Simulation summary

crystal, space group, experiment, theory, lattice constant a [Å], lattice constant b [Å], lattice constant c [Å], density [g/cm³], mean distance to the nearest neighbour [Å], shortest distance from O to its first shell of neighbours [Å]
triclinic C26H17F2NO4, P-1, "a = 9.309, b = 9.593, c = 12.074 Å (single crystal, 173 K, single-crystal X-ray diffraction, on the paper's own axes)", rVV10, 9.191, 9.338, 12.13, 1.526, 1.177, 1.219